Rh3Bi14 (Fddd): calculated and measured properties

Band gap
- calculated, r2SCAN+rVV10: 0.00 eV
- lab: 0 eV (a metal, no gap)